First-principles data

B2 RuGa (Pm-3m) was studied in revPBE+D3, where its net moment equals 0.0 μB per atom.
Within rVV10, ScSI (Pmmn) (remark: it relaxed far from the starting structure) is found to have an energy of formation of -1.7 eV per atom.
Within r2SCAN+rVV10, B2 CoAl (Pm-3m) is found to have a bulk modulus of 181 GPa. Measurements on it find a bulk modulus of 162 GPa.
Within PBE, ferroelectric LiTaO3 (R3c) is found to have a longitudinal speed of sound of 5.63 km/s, a transverse speed of sound of 3.36 km/s and a Debye temperature of 500 K. As measured, LiTaO3 (R3c) has a longitudinal speed of sound of 6.19 km/s, a transverse speed of sound of 3.6 km/s and a Debye temperature of 527.6 K (trigonal, 298 K, from elastic constants, Hill average of single-crystal elastic constants).